{"compound": "NaYO2", "space_group": "R-3m, No. 166", "method": "MVS", "computed Eg [eV]": 5.42}
{"compound": "Sr2PdH4", "space_group": "I4/mmm, No. 139", "method": "LDA", "remark": "doubtful", "electron effective mass [m0]": 0.43}
{"compound": "C4H12Cl2CuN20", "space_group": "P4nc, No. 104", "method": "r2SCAN+D3(BJ)", "unit-cell parameter a [angstrom]": 9.416, "lattice parameter c [angstrom]": 8.742, "crystal density [g/cm³]": 2.034, "average nearest-neighbour interatomic distance [angstrom]": 1.230, "experiment": "a = 9.513, c = 8.851 Å (294 K, diffraction)"}
{"compound": "NbAs2", "space_group": "C2/m", "system": "started as C2", "method": "LDA", "cell volume per atom [A^3/atom]": 17.4, "experiment": "volume = 18.01 Å³/atom (295 K, diffraction)"}
{"compound": "Au8Li", "space_group": "I4/mmm, No. 139", "method": "HSE06", "D(E) averaged from about 0.2 eV below to about 0.2 eV above EF [states/eV per atom]": 0.239}
{"compound": "MgHg2S3", "space_group": "P-3m1, No. 164", "method": "r²SCAN", "remark": "doubtful: the average over energy may be far from the value at the Fermi level itself, and can even change the other way", "D(E) averaged from about 0.2 eV below to about 0.2 eV above EF [states/eV per atom]": 0.278}
{"compound": "Ru2PtAl3", "space_group": "P4/mmm", "system": "at 5 GPa", "method": "rMGGAC", "D(E) averaged from about 0.2 eV below to about 0.2 eV above EF [states/eV per atom]": 0.374}
{"compound": "Ba2GeO4", "space_group": "P21/c", "system": "on the lattice of Sr2GeO4", "method": "r²SCAN", "remark": "doubtful", "orientationally averaged effective hole mass (harmonic average) [m0]": 1.937}
{"compound": "MoCo5", "space_group": "Cmmm", "method": "MACE-MPA-0 (machine-learned potential)", "G_Hill [GPa]": 114.3, "E_Hill [GPa]": 289.3, "isotropic Poisson ratio (VRH)": 0.266, "aggregate compressional wave velocity VP [km/s]": 6.145, "transverse acoustic velocity vT in polycrystalline form [km/s]": 3.469, "θD^el [K]": 510.7}
{"compound": "ZrTiN2", "space_group": "C2", "system": "-4.5% biaxial strain in the (010) plane, other dimensions held", "method": "HSEsol", "computed Eg [eV]": 0.00}
{"compound": "Cu4Zn2SiGeSe6Te2", "space_group": "Pm, No. 6", "system": "under +3.6% shear between [010] and [100]", "method": "HSE06", "computed smallest direct gap [eV]": 0.882, "E_strained − E_unstrained [meV/atom]": 3.118, "shear stress τ [GPa]": 1.195}
{"compound": "UPd4Sn", "space_group": "F-43m, No. 216", "method": "r²SCAN", "net magnetization [μ_B/atom]": 0.43}